Calculated properties

DFT-LDA gives the (110) surface of L10 NiZn [P4/mmm] (11.5 Å film) a work function φ of 4.38 eV.
GGA-PBE predicts that the (110) surface of RuCoAl2 [P4/mmm] (6.2 Å film) has a work function φ of 4.79 eV.
GGA-PBE predicts that a (101) slab of Hf2Si [I4/mcm] (10.0 Å thick film) has a work function φ of 3.44 eV.
GGA-PBE predicts that the (100) surface of Hf2CSi [Pmn21] (9.6 Å film) has a work function φ of 4.06 eV.
GGA-PBEsol predicts that a (10-10) slab of TiWN2 [P-3m1] (9.8 Å thick film) has a work function φ of 3.84 eV.
GGA-PBEsol predicts that the (11-20) surface of L11 NiCu [R-3m] (3.7 Å film) has a work function φ of 4.56 eV.
WC predicts that a (0001) slab of In [R-3m] (9.8 Å thick film) has a work function φ of 4.03 eV. Experimentally, In (I4/mmm) has a work function of 4.12 eV.
rev-vdW-DF2 predicts that a (10-10) slab of TaVC2 [R-3m] (5.2 Å thick film) has a work function φ of 4.55 eV.
GGA-PBE predicts that the (100) surface of GdRuPdSi2 [I-4m2] (8.2 Å film) has a work function φ of 4.02 eV.
GGA-PBEsol predicts that a film with its surfaces parallel to the (110) planes of TaMgN2 (~9 Å thick ({100} of the parent cubic lattice)) (remark: doubtful) has a work function φ of 2.79 eV.
GGA-PBE predicts that a (10-10) slab of MnBe2 [P63/mmc] (10.7 Å thick film) (remark: doubtful) has a work function φ of 4.58 eV.
r²SCAN gives a (11-20) slab of Si2CGe [P3m1] (5.1 Å thick film) a work function φ of 5.18 eV.